DFT results

When a (010) film of HgGa2Se2 (about 9 Å thick ({11-20} on the underlying hexagonal axes)) is calculated with sX-LDA, the CBM depth below vacuum is 4.25 eV.
When CrRuP2(010) (space group Pmc21, No. 26) (t_film = 12.2 Å) is calculated with vdW-DF3-opt1 (remark: doubtful: it includes the strain energy of another functional's geometry), the surface energy σ is 2.61 J/m².
We ran HSE06 on Sn3Co4Hf8Sb (space group Cm, No. 8) (remark: doubtful: it includes the strain energy of another functional's geometry) and found that its ΔH_mix relative to Hf2CoSn (P21/m) and Hf2CoSb (P21/m) is -0.088 meV atom⁻¹.
We ran LDA on AuNi(001) (space group P4/nmm, No. 129) (t_film = 13.9 Å) and found that its surface energy σ is 1.33 J/m².
When a C-on-N substitution (CN) (site 3 of 3) in PbN3Br (space group Pnma, No. 62) (1 of 24 replaced) is calculated with PBEsol, the substitutional energy is 2.70 eV.
When Al3AuY3Si2(10-10) (space group P-62m, No. 189) (t_film = 17.9 Å) is calculated with HSE06, the electronic density of states near the Fermi level (within about 0.2 eV) is 0.329 states/eV per atom.
When a neutral Au-on-Pd antisite defect (AuPd) (site 2 of 3) in Al6AuPd5 (space group P2/m, No. 10) (24 atoms/cell) is calculated with PBEsol, the electronic density of states near the Fermi level (within about 0.4 eV) is 0.254 states/eV per atom.
We ran vdW-DF3-opt2 on a neutral Ru vacancy in a sheet of RuS (36-atom cell) (remark: doubtful) and found that its work function φ is 4.90 eV.
When neutral interstitial K (K_i) in KHBrI (space group Pm, No. 6) (48 atoms/cell) is calculated with r2SCAN (remark: doubtful: the moment doesn't fit the electron count, so bands are partly filled on this k-mesh), the total spin moment per cell is 0.750 μB and the maximum atom-resolved spin moment is 0.047 μB.
When NiFeCaSi2(100) (space group I-4m2, No. 119) (t_film = 9.7 Å) is calculated with HSE06, the electronic density of states near the Fermi level (within about 0.2 eV) is 0.274 states/eV per atom, the electron spin polarization in an energy window around EF is 49.28 % and the maximum atom-resolved spin moment is 2.884 μB.
We ran SevenNet-0 (machine-learned potential) on a neutral Ni-on-Ti antisite defect (NiTi) in NiMoTiHf (space group F-43m, No. 216) (pure-element reservoirs, 32-atom supercell) and found that its defect formation energy is 1.20 eV.
We ran PBEsol on the (100) surface of Mn4GaAl5 (space group C2/m) (5.9 Å film) and found that its work function φ is 4.40 eV.
When a Tl-on-Cd substitution (TlCd) in Sr2PbO4-type SnCd2O4 (1 of 8 replaced) is calculated with HSE06, the calculated largest gap near EF is 1.135 eV and the calculated ε(lowest unoccupied) − ε(highest occupied) is 0.000 eV.
When InAg2Au6(100) (space group C2/m, No. 12) (t_film = 8.7 Å) is calculated with r2SCAN+SOC (remark: doubtful: it includes the strain energy of another functional's geometry), the surface energy σ is 1.02 J/m².
We ran PBEsol+DMFT on HfVAu4 (space group P4/mmm) and found that its highest long-lived on-site d-electron moment in the paramagnetic (PM) phase is 2.373 μB and its largest equal-time local magnetic moment of any d shell is 2.842 μB.
When the (101) surface of NaTlO2 (space group I41/amd) (8.5 Å film) is calculated with PBEsol, the calculated lowest direct bandgap is 1.240 eV.
We ran HSE06 on AuK5Cl4(010) (space group C2/m, No. 12) (t_film = 8.9 Å) and found that its average distance from each atom to its closest neighbor is 3.087 angstrom, its vertical distance between the film's topmost and bottommost nuclei is 7.372 angstrom and its minimum atomic pair distance r_min is 3.033 angstrom.
When a Ta-on-Nb substitution (TaNb) in NiCo4Nb (space group F-43m, No. 216) (1 of 4 replaced) is calculated with PBEsol, the electronic density of states near the Fermi level (within about 0.4 eV) is 1.462 states/eV per atom, the electron spin polarization in an energy window around EF is -54.05 %, the total spin moment per cell is 15.49 μB and the maximum atom-resolved spin moment is 1.004 μB.
When AlCuSSe (space group Ama2, No. 40) is calculated with HSE06, the calculated bandgap is 1.29 eV.
We ran r2SCAN+SOC on Hf substituting for Ca (site 2 of 3) in Sr3Ca5 (space group Cmmm) (1 in 20) (remark: doubtful: it includes the strain energy of another functional's geometry) and found that its substitutional energy is 2.62 eV.
We ran HSE06 on a (110)-cut slab of Cu4Pd4Mn (slab thickness of about 11 Å, indexed in the ordered cell, Cu atoms nearest the surface replaced with Ag) and found that its calculated bandgap is 0.00 eV.
We ran r2SCAN+D3(BJ) on β-RbSiH3(010) (t_film = 13.4 Å) and found that its surface energy σ is 0.22 J/m².
We ran r2SCAN on Nb4Ru4C3N (space group I4mm) and found that its volumetric mass density is 9.380 g cm⁻³, its average distance from each atom to its closest neighbor is 2.076 angstrom, its cell parameter a is 4.348 angstrom, its c-axis length is 15.47 angstrom, its average distance from N to its 6 nearest neighbors is 2.171 angstrom and its average distance from C to its 6 nearest neighbors is 2.159 angstrom.
When an Ir-on-Pt substitution (IrPt) in Pt2Yb (space group Fd-3m, No. 227) (1 of 16 replaced) is calculated with r2SCAN, the substitutional energy is 0.62 eV.
We ran PBEsol on Sc5CO5 (space group C2/m, No. 12) and found that its electronic density of states near the Fermi level (within about 0.4 eV) is 0.178 states/eV per atom.
When Fe2Pt2Ni5 (space group C2/m) is calculated with EAM (force field), the Hill shear modulus is 54.15 GPa, the Hill-averaged Young's modulus is 146.8 GPa, the isotropic Poisson ratio (VRH) is 0.356, the polycrystalline longitudinal elastic wave velocity vl is 4.371 km/s, the transverse elastic wave velocity in the polycrystal is 2.067 km/s and the elastic Debye temperature θD is 306.1 K.
We ran PET-OMAD-S (machine-learned potential) on the (10-10) surface of CaLa2Te3 (space group P-3m1) (11.7 Å film) and found that its surface energy σ is 0.79 J/m².
We ran rMS-RPBEl on a Sb-on-Si substitution (SbSi) in YSi2 (space group P6/mmm, No. 191) (1 of 24 replaced) and found that its electronic density of states near the Fermi level (within about 0.4 eV) is 0.505 states/eV per atom.
When B-Ta2O5(001) (t_film = 13.4 Å) is calculated with SevenNet-l3i5+D3(BJ) (machine-learned potential), the surface energy σ is 1.71 J/m².
When Ni3Sr2(100) (space group Immm, No. 71) (t_film = 6.3 Å) is calculated with HSE06, the electronic density of states near the Fermi level (within about 0.2 eV) is 0.581 states/eV per atom.
When an Al-on-Si substitution (AlSi) (4-fold site) in AgPd4La2Si3 (space group P-4m2, No. 115) (1 of 12 replaced) is calculated with HSE06, the substitutional energy is -0.20 eV.
When pyrite-type MgO2 is calculated with HSE06, the calculated bandgap is 6.51 eV. In the lab, MgO2 (Pa-3) shows an optical gap of 4.41 eV (nanostructure, UV-Vis absorption).